Formula; Space group; System; Method; Remark; Result; lab value
Mg2SeTe; #166; -; DFT-LDA; -; volume 22.3 Å³ per atom; -
Ba2Sr2SbBr5; #71; -; PET-OMat-S+D3(BJ) (machine-learned potential); -; bulk modulus 23 GPa; -
Fr5CuO2Po; P4/mmm; +1.5% uniaxial strain along [110]; HSE06 hybrid DFT; -; calculated smallest direct gap 1.311 eV; -
LaAu4Sn; #191; -; DFT-LDA; -; density of states within about 0.2 eV of the Fermi level 0.489 states/eV per atom; -
WAu3; #129; -; DFT (PBEsol); -; density of states within about 0.2 eV of the Fermi level 0.560 states/eV per atom; -
Zr2InN; #166; -; DFT-LDA; without LO-TO splitting; highest zone-center phonon 543 cm⁻¹; -
In3GaAl2N6; #156; -; HSE06 hybrid DFT; -; lowest optical phonon at the zone centre (negative if imaginary) 57.23 cm⁻¹; -
Ti3NbC2; R-3m; -; MACE-MPA-0 (machine-learned potential); -; "shear modulus (Hill average) 49.70 GPa; Young's modulus (Hill average) 135.0 GPa; elastic constant C11 321.8 GPa; elastic constant C12 114.8 GPa; elastic constant C13 87.10 GPa; elastic constant C33 229.0 GPa"; -
CsYBiH; #156; -; PET-MAD-S 1.6 (machine-learned potential); -; lowest optical phonon at the zone centre (negative if imaginary) 43.93 cm⁻¹; -
FeAu3; #139; -; SevenNet-l3i5 (machine-learned potential); -; "elastic constant C44 47.18 GPa; Poisson's ratio (Hill average) 0.408; longitudinal speed of sound in a polycrystal 3.366 km/s; transverse speed of sound in a polycrystal 1.325 km/s; elastic Debye temperature 175.5 K"; -
Rb2KNa3F6; #5; -; DFT-LDA; -; electron effective mass 0.56 electron masses; -
TaNb2Mn; #71; -; HSE06 hybrid DFT; -; "density of states within about 0.2 eV of the Fermi level 0.430 states/eV per atom; mean Fermi velocity 6.266 10⁵ m/s"; -
SnGe; #12; at 8 GPa; r2SCAN meta-GGA; -; calculated smallest direct gap 0.382 eV; -
Sr2CuZn; #160; -; r²SCAN+D3(BJ); -; volume 31.9 Å³ per atom; -
Mg3InGaO6; #160; -; r²SCAN+D3(BJ)-ATM; doubtful; hole mass (harmonic mean over directions) 2.215 m_e; -
Mn2Fe3; Fmmm; -; HSE06 hybrid DFT; doubtful: it relaxed to a cell whose proportions differ from the given one's by over 8%; calculated band gap 0.00 eV; -
Cd3Zn2SSe4; R3m; -; DFT (PBEsol); -; lowest optical phonon at the zone centre (negative if imaginary) 25.75 cm⁻¹; -
BeO; P63/m; at 6 GPa; Tersoff (force field); -; volume 9.0 Å³ per atom; BeO (P63mc) at ambient pressure: volume = 6.90 Å³/atom (diffraction)
Ga2Al2N3As; #156; +3% biaxial strain in the (0001) plane; LAK; -; density of states within about 0.2 eV of the Fermi level 0.068 states/eV per atom; -
Ti3GaN; #127; -; TM; doubtful: it includes the strain energy of another functional's geometry; formation energy -1.07 eV per atom; -
NaZrS2; R-3m; -; r²SCAN+SOC; -; volume 19.8 Å³ per atom; -
2-MnP4; #2; -; r²SCAN+rVV10; -; volume 14.4 Å³ per atom; volume = 14.61 Å³/atom (diffraction)
metacinnabar (HgS); -; +1% biaxial strain in the (001) plane; WC; -; "energy relative to the unstrained cell 0.681 meV/atom; mean in-plane stress, positive in tension 0.437 GPa"; -
NbVTa2; #225; -; DFT (PBEsol); -; "density of states within about 0.2 eV of the Fermi level 1.544 states/eV per atom; mean Fermi velocity 4.642 10⁵ m/s; Drude plasma energy (mean over directions) 8.210 eV; resistivity times mean free path, ρλ (mean over directions) 4.072 10⁻¹⁶ Ω m²"; -
Y2CN2O2; #194; +1.5% uniaxial strain along [0001]; DFT (PBEsol); -; static dielectric constant 11.8; -
Sr4Au4As3P; Imm2; -1% biaxial strain in the (001) plane; MACE-MPA-0 (machine-learned potential); -; volume 26.1 Å³ per atom; -
Ba2V3O9; #4; +0.75% uniaxial strain along [001]; r²SCAN+D3(BJ)-ATM; -; "largest spin moment on one atom 0.768 μB; energy relative to the unstrained cell 0.221 meV/atom; uniaxial stress, positive in tension 0.650 GPa"; -
YCo2Ge2; #139; +3% biaxial strain in the (001) plane, other dimensions held; DFT (PBEsol); -; lowest optical phonon at the zone centre (negative if imaginary) 127.2 cm⁻¹; -
Cd4ZnSe2Te3; R3m; -; AM05+U; doubtful: the gap is so narrow that the bands may be inverted; electron effective mass 0.05 electron masses; -
NbPd2Pt; #139; -; HISS; -; calculated band gap 0.00 eV; -
Cs2MgPbCl6; #225; -; PET-MAD-S 1.6 (machine-learned potential); -; formation energy -2.04 eV per atom; -
InAlBP3; #8; -; PBEsol+D3; -; calculated smallest direct gap 0.597 eV; -